Q: What does sX-LDA give for zinc-blende cadmium telluride (No. 216) ([110], [001] shear strain component = +1.5%)?
A: The calculated E_g is 1.14 eV.
Measurements on unstrained CdTe (F-43m) find a band gap of 1.44 eV.

Task: estimate the MVS result for CoNiCu (P3m1).
Answer: D(E) averaged from about 0.2 eV below to about 0.2 eV above E_F 1.018 states/eV per atom, mean carrier speed at the Fermi energy 3.250 10⁵ m/s, spin polarization around the Fermi energy -73.70 % and highest spin moment of any atom 1.936 μ_B

Q: What does DFT (r2SCAN) give for NbVRu intermetallic (No. 107) (remark: without LO-TO splitting)?
A: The highest-frequency Γ mode without LO–TO splitting is 314 1/cm.

Q: What does DFT-PBEsol give for MoW2Ru3Ni6 intermetallic (No. 12)?
A: The average volume per atom is 12.3 Å^3/atom.

Task: estimate the DFT (r2SCAN) result for BeCd3S2Te2 (No. 160).
Answer: average volume per atom 27.0 Å^3/atom

Q: What does HISS give for K2Y2Se3S (Cm) (remark: doubtful: it includes the strain energy of another functional's geometry)?
A: The enthalpy of mixing ΔH_mix from the P-3m1 end members KYS2 and KYSe2 is 4.748 meV atom⁻¹.

Q: What does DFT (LDA) give for AgGaSTe (No. 24)?
A: The enthalpy of formation is -0.36 eV atom⁻¹.

Task: estimate the DFT (r2SCAN) result for the cesium gold bromide Cs3AuBr2 (No. 139).
Answer: calculated density 4.293 g cm⁻³, average nearest-neighbor distance 3.650 Å, cell parameter a 5.164 Å, c-axis lattice parameter 21.92 Å and mean bond length between the Br site and its 6 nearest neighbours 3.652 Å

Q: What does SevenNet-l3i5 (machine-learned potential) give for the magnesium hafnium nitride MgHfN2 (No. 166) (pressure: 7.5 GPa) (remark: without LO-TO splitting)?
A: The highest-frequency Γ mode without LO–TO splitting is 663 1/cm.

Q: What does DFT-PBEsol give for Cd3Zn3S5Se (P3m1)?
A: The m_h* (harmonic average over directions) is 0.338 mₑ, the Hill shear modulus is 22.69 GPa, the VRH Young's modulus is 61.06 GPa, the C11 is 95.12 GPa and the C12 is 51.25 GPa.

Q: What does HSE12 give for Pt5Au intermetallic (No. 123) ((001)-plane biaxial strain: -1.2%)?
A: The average volume per atom is 15.5 Å^3/atom.

Task: estimate the DFT-PBEsol result for Sr2CrWO6 double perovskite (No. 87) (remark: without LO-TO splitting).
Answer: highest-frequency Γ mode without LO–TO splitting 809 1/cm

Task: estimate the vdW-DF2 result for InGaB2N4 (No. 121).
Answer: average volume per atom 9.9 Å^3/atom

Task: estimate the BEEF-vdW result for CH5NO2 (No. 7) (pressure: 4 GPa) (remark: without LO-TO splitting).
Answer: highest-frequency Γ mode without LO–TO splitting 3287 1/cm

Task: estimate the DFT (LDA) result for La2FeMo3C4 (C222).
Answer: D(E) averaged from about 0.4 eV below to about 0.4 eV above E_F 0.670 states/eV per atom

Task: estimate the DFT (r2SCAN) result for Si5C3Ge2 (No. 119) (+1.6% equibiaxial strain in (001), other strain components zero).
Answer: calculated E_g 0.00 eV

Q: What does PET-OMat-S (machine-learned potential) give for L12 NbRu3 (Pm-3m) (-1.6% biaxial strain in the (111) plane)?
A: The total energy per atom referenced to zero strain is 12.81 meV atom⁻¹ and the avg. in-plane stress (+ = tension) is -9.124 GPa.

Task: estimate the hybrid DFT (HSE06) result for the gold bismuth sulfide AuBiS2 (No. 166) ((0001)-plane biaxial strain: +1.5%).
Answer: min. optical phonon freq. at Γ (imag. as negative) 34.37 1/cm

Task: estimate the r²SCANh+SOC result for Sn2Ge2SSe3 (Pm) (+3% biaxial strain in the (001) plane, other dimensions held).
Answer: calculated E_g 1.60 eV

Task: estimate the MS2 result for iron disilicide (No. 123) ((001)-plane biaxial strain: -0.8%).
Answer: average volume per atom 12.1 Å^3/atom
Experimentally, unstrained FeSi2 (P4/mmm) has a volume of 12.47 Å³/atom (diffraction).

Q: What does DFT (LDA) give for CsO2Cl (No. 63)?
A: The calculated E_g (direct) is 2.338 eV.

Q: What does DFT (r2SCAN) give for HfTi2Zn3 intermetallic (No. 123)?
A: The cell parameter a is 3.177 Å, the c-axis lattice parameter is 9.519 Å, the calculated density is 8.129 g cm⁻³ and the average nearest-neighbor distance is 2.726 Å.

Q: What does LAK give for Y2AgCu3 (P4mm) (remark: doubtful: it includes the strain energy of another functional's geometry)?
A: The enthalpy of formation is -0.11 eV atom⁻¹.

Task: estimate the BEEF-vdW result for Ta3Ir (Pm-3n) (on the lattice of Mo3Ir).
Answer: min. optical phonon freq. at Γ (imag. as negative) 108.3 1/cm

Q: What does hybrid DFT (HSE06) give for ZnTeO4 (No. 13) ((010)-plane biaxial strain: +3.6%)?
A: The longest center-to-vertex distance in the O coordination polyhedron is 2.267 Å and the lattice strain Δd/d_0 of the (010) planes is -3.011 %.

Task: estimate the r²SCAN+D3(BJ) result for Ba4SiGeO8 (Pmn21) (at 16 GPa).
Answer: average volume per atom 14.0 Å^3/atom

Task: estimate the vdW-DF3-opt2 result for the hafnium zirconium tantalum nitride HfZrTa2N4 (No. 25) (remark: doubtful: it includes the strain energy of another functional's geometry).
Answer: enthalpy of formation -1.61 eV atom⁻¹

Q: What does EAM (force field) give for ordered TaW0.5Mo1.5 (No. 38)?
A: The bulk modulus B_0 is 251 GPa.

Task: estimate the DFT (r2SCAN) result for Ba4Mg4Cu3Ag intermetallic (No. 107).
Answer: enthalpy of formation -0.05 eV atom⁻¹

Q: What does DFT-PBEsol give for the nickel zinc telluride NiZnTe (No. 216)?
A: The average volume per atom is 17.3 Å^3/atom.

Q: What does DFT-PBEsol give for the lanthanum platinum antimonide LaPtSb (No. 216) (constrained to the LaNiSb lattice)?
A: The calculated E_g (direct) is 1.012 eV.

Q: What does rVV10 give for InGeTe3 (P-31m)?
A: The enthalpy of formation is -0.16 eV atom⁻¹.